1. Bi2Sb2S3Se3 [No. 160], at 4 GPa: PBE+D3(BJ) (remark: doubtful: the gap is so narrow that the bands may be crossed or inverted) calculated direct gap E_g,dir 0.132 eV
2. Hf5Te4 [No. 87], on the lattice of Ti5Te4: DFT (r2SCAN) average DOS within approximately ±0.2 eV of the Fermi level 0.447 states/eV per atom
3. InNi2Sb [No. 4], at 3 GPa: LDA (VWN) average DOS within approximately ±0.2 eV of the Fermi level 0.446 states/eV per atom
4. Al3GaBi4 [P-43m], +0.5% biaxial strain in the (001) plane: PET-MAD-S 1.6 (machine-learned potential) atomic volume 32 A^3/atom
5. In3BN4 [No. 156]: GW (G0W0@PBE) calculated direct gap E_g,dir 0.503 eV
6. MgZr2O5 [Cmcm]: SevenNet-l3i5 (machine-learned potential) frequency of the lowest Γ-point optical mode (negative values denote imaginary frequencies) 78.52 1/cm
7. PbSb2O6-type calcium metaantimonate [No. 162], +0.8% biaxial strain in the (10-10) plane: DFT (PBEsol) electron band mass 0.39 mₑ
8. NbTi [No. 166]: DFT (r2SCAN) average DOS within approximately ±0.2 eV of the Fermi level 1.476 states/eV per atom, Fermi velocity averaged over the Fermi surface 4.158 10⁵ m/s
9. Co2Fe5 [No. 69]: EAM (force field) (remark: without LO-TO splitting) maximum zone-center phonon frequency (no LO-TO splitting) 312 1/cm
10. TiGd2N3 [No. 71]: SevenNet-0 (machine-learned potential) bulk modulus 161 GPa
11. Ga2Er [No. 191], +0.5% biaxial strain in the (10-10) plane: DFT (PBEsol) unit-cell parameter c 3.546 Å, ρ_calc 8.673 g/cm3, mean NN distance 2.704 Å, shortest Ga–X distance (X in the first shell) 2.517 Å, maximum distance from Ga to its first-shell neighbors 2.529 Å, lattice strain Δd/d_0 of the (10-10) planes -0.309 %; vs expt.: unstrained Ga2Er (P6/mmm): a = 4.23, c = 4 Å (diffraction)
12. SnGe7Si4 [Cm], -0.75% biaxial strain in the (010) plane: DFT (PBE) unit cell dimension a 14.95 Å, lattice parameter b 4.056 Å, unit-cell parameter c 9.584 Å, ρ_calc 4.393 g/cm3, mean NN distance 2.429 Å, shortest Si–X distance (X in the first shell) 2.359 Å
13. Ba2GaTaO6 [P4/mmm]: revPBE electron band mass 0.43 mₑ
14. BiGaFe2Pr [No. 107]: DFT-LDA (remark: 4f moments left out) average DOS within approximately ±0.2 eV of the Fermi level 1.112 states/eV per atom, spin polarisation near the Fermi level -46.46 %, largest atomic spin magnetic moment 0.781 μB
15. TaS2 [R-3m]: PBE+D3(BJ) ρ_0 × λ (∥ c) 90.44 10⁻¹⁶ Ω m², ΔE relative to 2H 29.19 meV atom⁻¹
16. FeHfSi2 [No. 71]: DFT (PBE) atomic volume 14 A^3/atom
17. CoMnB8 [No. 10], +3% biaxial strain in the (001) plane: rSCAN average DOS within approximately ±0.2 eV of the Fermi level 0.204 states/eV per atom, spin polarisation near the Fermi level 24.85 %, largest atomic spin magnetic moment 0.807 μB
18. AlIn5Li6 [No. 156], at 2.5 GPa: DFT (PBE) average DOS within approximately ±0.4 eV of the Fermi level 0.172 states/eV per atom
19. MgTiO3 (magnesium titanate) [No. 8]: DFT (PBEsol) formation energy -2.9 eV/atom; vs expt.: MgTiO3 (R-3): formation enthalpy -1573.6 kJ/mol
20. RuHfSr2O6 [No. 12]: MACE-MPA-0 (machine-learned potential) Hill shear modulus 53.43 GPa, isotropic Young's modulus in the Voigt–Reuss–Hill (VRH) scheme 143.9 GPa
21. AlInSb2 [No. 115], +1.5% shear strain between [001] and [110]: DFT (PBE) electron band mass 0.05 mₑ
22. K2Si2O5 (potassium disilicate) [No. 88]: PBE+D3(BJ) electron band mass 0.52 mₑ
23. fcc cobalt: DFT (PBE) magnetic moment per atom 1.6 μ_B/atom; vs expt.: saturation moment per atom 1.7 μB (fcc, bulk phase value)
24. SnMn2W [No. 225]: PET-MAD-S 1.6 (machine-learned potential) atomic volume 14 A^3/atom; vs expt.: volume 15.75 Å³/atom (diffraction)
25. PtSr2O2S2 [No. 44], -0.5% uniaxial strain along [001]: DFT (PBE) maximum distance from O to its first-shell neighbors 2.107 Å, average transverse strain 0.109 %
26. Sn2MnZr [No. 25], spins alternating (001) planes: DFT (PBE) magnetic moment per atom 0.0 μ_B/atom
27. NbAlPb2O6 [No. 38]: DFT (PBEsol) calculated direct gap E_g,dir 1.297 eV
28. ZrS2 (zirconium disulfide), 2D slab, +2% biaxial strain in its plane: PBE0@PBE electron affinity χ 4.4 eV
29. Ru2TiHfO8 [No. 10], +2.4% uniaxial strain along [100], other dimensions held: DFT (PBE) strain energy 5.225 meV atom⁻¹, uniaxial stress (tension positive) 6.064 GPa
30. Sn8PtPd [No. 21], +1.5% uniaxial strain along [100]: DFT (PBE) average DOS within approximately ±0.2 eV of the Fermi level 0.423 states/eV per atom, strain energy 1.480 meV atom⁻¹, uniaxial stress (tension positive) 1.129 GPa
31. Ga2InScO6 [No. 164], -2% biaxial strain in the (10-10) plane: DFT (PBEsol) calculated direct gap E_g,dir 2.462 eV
32. Cu3In2AlO6 [C2/m], +3% biaxial strain in the (010) plane: DFT (PBEsol) maximum distance from In to its first-shell neighbors 2.232 Å, lattice strain Δd/d_0 of the (010) planes -2.472 %